We ran PBEsol with ACBN0's U's on scheelite-type CaMoO4 (r2SCAN-optimized structure) and found that its calculated energy gap is 4.3 eV. Experimentally, it has a band gap of 3.79 eV (tetragonal scheelite, powder, UV-vis diffuse reflectance).